## Cs3In13As10 in R3m
HSE06 results
calculated band-gap energy: 0.6 eV

## Bi2Te3 in P-3m1, (0001) face
r2SCAN+rVV10 results
γ_surf: 0.1 J m⁻²

## Li2Cd3GeTe3SeS2 in P1
r2SCAN+rVV10 results
elastic shear modulus: 17 GPa
Young's modulus: 43 GPa

## ScSbSe3 in I4/m
r2SCAN+rVV10 results
formation energy: -1.1 eV per atom

## tetragonal AgI in P4/nmm
optB86b-vdW results
cell volume per atom: 31 Å³ per atom
measured: AgI (P6mm): volume = 34.45 Å³/atom (diffraction)

## Sc3Au3Sb4 in I-43d
r²SCAN results
calculated smallest direct band-gap energy Eg,dir: 0.82 eV

## ReB in P-6m2
PBEsol results
net magnetization: 0.0 μB per atom

## Ti2PoO6 in Pnma
r2SCANh results
static k value: 90

## DyNi4B in P6/mmm, (11-22) face, spin-restricted
r²SCAN results
γ_surf: 2.1 J m⁻²

## Pb2MgMoO6 in Pnma
r2SCAN+U results
calculated density: 8.01 g/cc
formation energy ΔEcp relative to the most competing phases: 34 meV atom⁻¹

## Cs2Zn3Se4 in Ibam
r²SCAN results
elastic shear modulus: 16 GPa
Young's modulus: 40 GPa

## 3R-CuRhO2
r2SCAN's bands fitted to HSE06's (with spin-orbit coupling) results
HSE06+SOC band gap of the bands used (negative for band overlap): 2.26 eV

## PtSiS in Pca21, temperature: 300
Boltzmann equation in r2SCAN results
r²SCAN-calculated mean κph at room temperature: 35.5 W/mK
worst-direction phonon thermal conductivity kph at room temperature (Boltzmann transport, r2SCAN): 26.60 W/mK
lattice thermal conductivity anisotropy ratio κ_max/κ_min at room temperature (BTE, r2SCAN): 1.57
average phonon linewidth-to-frequency ratio at room temperature from the Boltzmann transport equation with r2SCAN: 0.23 %
Wigner coherence term as a fraction of the total lattice thermal conductivity at room temperature (r2SCAN, Boltzmann transport): 0.15 %

## Rb2CdZn2Se4 in Ibam
HSE06 results
calculated smallest direct band-gap energy Eg,dir: 2.77 eV

## CdSb2 in I4122, temperature: 600, bands: hse06, carriers: holes, doping: 19
phonons at Γ and the response to a field (r2SCAN+rVV10) results
DC dielectric constant specified in the AMSET settings: 26.5
ħω_po: 9 meV

## CoBe8Ga in R-3m
r²SCAN results
remark: the magnetic order is undecided
net magnetization: 0.1 μB per atom